Computed values

* YThN₂ (P4/mmm): r2SCAN phonon-limited resistivity at 300 K 13 μΩ cm
* BaLa3Se4 (P63/mmc): r2SCAN phonon-limited resistivity at 300 K 42 μΩ cm
* CaNd₆Se₈ (Fm3̄m): r2SCAN phonon-limited resistivity at 300 K 32 μΩ cm
* Pr₂Pd₃Ge₅ (Ibam): r2SCAN phonon-limited resistivity at 300 K 48 μΩ cm
* Sc₄Ir₇Ge₆ (Im3̄m): r2SCAN phonon-limited resistivity at 300 K 55 μΩ cm
* Y6IrS5 (C2/m): PBEsol phonon-limited resistivity at 300 K 79 μΩ cm
* Nd₂Co₃Al₉ (Cmcm): r2SCAN phonon-limited resistivity at 300 K 51 μΩ cm
* Ca₂Ni₂Rh (Immm): PBEsol phonon-limited resistivity at 300 K 13 μΩ cm
* Sc8As4S3 (C2/m): r2SCAN phonon-limited resistivity at 300 K 45 μΩ cm
* Y₆PtS₅ (C2/m): r2SCAN phonon-limited resistivity at 300 K 61 μΩ cm
* MoP₂ (Cmc2₁): r2SCAN phonon-limited resistivity at 300 K 40 μΩ cm; vs lab value: resistivity 25.78 μΩ cm (orthorhombic Cmc21, single crystal, 300 K, four-probe resistivity)
* Sc₂PdCu₂ (I4/mmm): PBEsol phonon-limited resistivity at 300 K 14 μΩ cm
* HfPd₅ (Cmmm): PBEsol phonon-limited resistivity at 300 K 7 μΩ cm
* Ti₄NbC₄ (I4/m): r2SCAN phonon-limited resistivity at 300 K 32 μΩ cm
* MnP-type NiSi: r2SCAN phonon-limited resistivity at 300 K 9 μΩ cm; vs lab value: resistivity 14 μΩ cm
* Pt₂HgPo₃ (P3̄m1): r2SCAN phonon-limited resistivity at 300 K 69 μΩ cm
* Sc₅Si₃ (P6₃/mcm): r2SCAN phonon-limited resistivity at 300 K 95 μΩ cm; vs lab value: resistivity 143 μΩ cm (293 K)
* Er₄Ni₃Ir (Pmm2): r2SCAN phonon-limited resistivity at 300 K 32 μΩ cm
* ordered ScMg₀.₅Zn₁.₅ (P3̄m1): r2SCAN phonon-limited resistivity at 300 K 33 μΩ cm
* Sc₃Ir₃Ge₂B (P6̄2m): PBEsol phonon-limited resistivity at 300 K 24 μΩ cm
* Pd₅SnSe₂ (I4/mmm): r2SCAN phonon-limited resistivity at 300 K 47 μΩ cm
* Cu2Te3 (Pmma): r2SCAN phonon-limited resistivity at 300 K 61 μΩ cm
* ordered Mg₀.₅Zn₀.₅Ag (Fm3̄m): r2SCAN phonon-limited resistivity at 300 K 5 μΩ cm
* Ba6Pd2Ag (P-31m): r2SCAN phonon-limited resistivity at 300 K 47 μΩ cm
* ErZn₂ (Imma): r2SCAN phonon-limited resistivity at 300 K 28 μΩ cm
* InHf₄N₃ (R3m): r2SCAN phonon-limited resistivity at 300 K 43 μΩ cm
* Y₂Ni₃Si₅ (Ibam): r2SCAN phonon-limited resistivity at 300 K 23 μΩ cm
* HoTl (Pm3̄m): r2SCAN phonon-limited resistivity at 300 K 33 μΩ cm
* C15 LaNi₂: PBEsol phonon-limited resistivity at 300 K 30 μΩ cm
* YAu (Cmcm): r2SCAN phonon-limited resistivity at 300 K 30 μΩ cm
* Ti₅CN₄ (R3̄m): r2SCAN phonon-limited resistivity at 300 K 19 μΩ cm
* La₃Mg₇Tl₄ (C2/m): r2SCAN phonon-limited resistivity at 300 K 61 μΩ cm